1. BaAl2HfO6 (R32, no. 155), at 6 GPa: MACE-MPA-0 (machine-learned potential) volume 11 Å³ per atom
2. NaBiHf2O6 (R3): PBEsol volume 13 Å³ per atom
3. Ca2SnPCl3 (P4/mmm): rev-vdW-DF2 volume 27 Å³ per atom
4. alpha-nickel sulphide: r2SCAN volume 13 Å³ per atom [lab value: volume = 13.71 Å³/atom (300 K, diffraction)]